DFT results

compound & space group & case & experiment & functional & remark & volume [Å³ per atom] \\
\hline
tetragonal PtCo3Al4 & P4/mmm, #123 & - & - & PBEsol & - & 12 \\
monoclinic ZrTa2Mo2C5 & C2/m, #12 & +3% (100) biaxial strain & - & r2SCAN & - & 12 \\
monoclinic C2F3N & P21/c, #14 & at 1.5 GPa & - & MACE-MPA-0+D3(BJ) (machine-learned potential) & - & 13 \\
tetragonal Cs2Rb2Mg4Sb3As & I4mm, #107 & - & - & r2SCAN & - & 34 \\
monoclinic Ag4PbGeSe2Te4 & Cm, #8 & - & - & r2SCAN & - & 29 \\
orthorhombic ordered YP0.2As0.8 & Immm, #71 & - & - & PET-OMat-S (machine-learned potential) & - & 24 \\
tetragonal Ti2Mn2VNiAl2 & P-4m2, #115 & - & - & r2SCAN & - & 14 \\
MgZrIrRh & P-42m & - & - & r2SCAN+rVV10 & - & 16 \\
rhombohedral ZrNb3Se8 & R-3m, #166 & -2.4% (0001) biaxial strain & - & rev-vdW-DF2 & - & 22 \\
trigonal NbMn8Ni3 & P3m1, #156 & - & - & r2SCAN & doubtful & 13 \\
tetragonal TaPd5Si & P4/mmm, #123 & - & - & r2SCAN & - & 15 \\
monoclinic HfPdNi2Si4 & Pm, #6 & uniaxial strain ε = -2.4% along [001] & - & PBEsol & - & 13 \\
trigonal Ru3MoN2 & P3m1, #156 & - & - & AM05 & - & 11 \\
tetragonal GdSCl & P4/nmm, #129 & - & - & PBEsol & - & 21 \\
imiterite (Ag2HgS2) & P21/c & - & volume 20.34 Å³/atom (diffraction) & PBEsol & - & 20 \\
C13H12N2O2 & P-1 & - & volume 10.06 Å³/atom (298 K, diffraction) & r2SCAN+D4 & - & 9 \\